Computed values

compound; symmetry; system; method; remark; result; measured
CuIn; R-3m; -; PBEsol; -; "density of electronic states g(E) within roughly 0.2 eV on either side of the Fermi level 0.355 states/eV per atom; ⟨vF⟩ 12.05 10⁵ m/s"; -
lanthanum tritelluride (LaTe3); -; atomically thin sheet, under an in-plane biaxial strain of -1%; PET-MAD-S 1.6 (machine-learned potential); -; "strain energy 2.668 meV/atom; average in-plane stress (tensile positive) -1.785 N/m"; -
Mn2Ru2O7; Fd-3m; -; PBE+U; -; net magnetic moment μ 0.7 μB per atom; -
Tl3Br2I; P-6m2; uniaxial strain ε = -0.5% along [0001]; AM05; -; calculated minimum direct band gap 1.683 eV; -
tetramanganese nitride (Mn4N); Pm-3m; under biaxial strain of +1.2% in the (111) plane; PBEsol; -; volume 10 Å^3/atom; unstrained Mn4N (Pm-3m): volume = 11.57 Å³/atom (diffraction)
manganese thiochromite (MnCr2S4); C2/m; -; PBEsol; -; volume 16 Å^3/atom; MnCr2S4 (Fd-3m): volume = 18.45 Å³/atom (diffraction)
ordered Cs0.5Na0.5H; R-3m; -; PBE+SOC; doubtful: it includes the strain energy of another functional's geometry; formation energy -0.2 eV per atom; -
perovskite BaZrS3; Pnma; -3% biaxial strain in the (010) plane; PBE; -; "maximum first-shell bond length around barium 3.559 Å; out-of-plane strain normal to (010) 2.629 %"; -
TiPt2Se3S3; -; atomically thin sheet, same cell size and shape as SnPt2Se3S3; HSEsol; -; calculated band gap 0.4 eV; -
HfZrTi2Si8; Cm; under biaxial strain of -0.5% in the (001) plane; PET-OMAD-S (machine-learned potential); -; "strain energy 0.717 meV/atom; mean in-plane stress σ∥ (positive = tensile) -1.502 GPa"; -
Sb2SSeTe; R3m; under biaxial strain of -0.75% in the (0001) plane; PBE0; doubtful: the step to a band edge, which was taken from another method's bands, may not hold here; calculated minimum direct band gap 0.861 eV; -
Ba2OTe; P3m1; -; PBE; -; "lowest zone-centre optic mode frequency (negative when imaginary) 24.31 cm-1; average ε∞ 4.637"; -